Calculated properties

MgSnSiO5 in Cc by PBEsol (remark: without LO-TO splitting) => highest Γ-point phonon frequency 955 cm^-1
CdI2-type HfSe2 by rev-vdW-DF2 (remark: without LO-TO splitting) => highest Γ-point phonon frequency 214 cm^-1
thortveitite-type In2Ge2O7, shear strain of +3.6% between the [100] and [010] directions by PBEsol (remark: without LO-TO splitting) => highest Γ-point phonon frequency 979 cm^-1
tetragonal SrCuO2, +2.25% [100] uniaxial strain by PBEsol (remark: without LO-TO splitting) => highest Γ-point phonon frequency 544 cm^-1; vs measured: unstrained SrCuO2 (Cmcm): highest zone-centre phonon 580 cm⁻¹ (single crystal, polarized far-infrared reflectivity fit)
TiRuIrIn in F-43m by r2SCAN (remark: without LO-TO splitting) => highest Γ-point phonon frequency 219 cm^-1
YIn2AlN4 in I-4 by PBEsol (remark: without LO-TO splitting) => highest Γ-point phonon frequency 632 cm^-1
CH4 in I-43m, under 0.5 GPa by PBEsol+D3(BJ) (remark: without LO-TO splitting) => highest Γ-point phonon frequency 3079 cm^-1
CaRhSi in P4/nmm by PBEsol (remark: without LO-TO splitting) => highest Γ-point phonon frequency 355 cm^-1
Ba2SrSb2 in P-3m1 by PBEsol (remark: without LO-TO splitting) => highest Γ-point phonon frequency 120 cm^-1
AlScIrPt in F-43m by PET-MAD-S 1.6 (machine-learned potential) (remark: without LO-TO splitting) => highest Γ-point phonon frequency 295 cm^-1
Sr2AgCuS4 in C2/m by r2SCAN (remark: without LO-TO splitting) => highest Γ-point phonon frequency 310 cm^-1
Ti4MoWC4 in Pm, +1.5% biaxial strain in the (001) plane, other dimensions held by PBEsol (remark: without LO-TO splitting) => highest Γ-point phonon frequency 684 cm^-1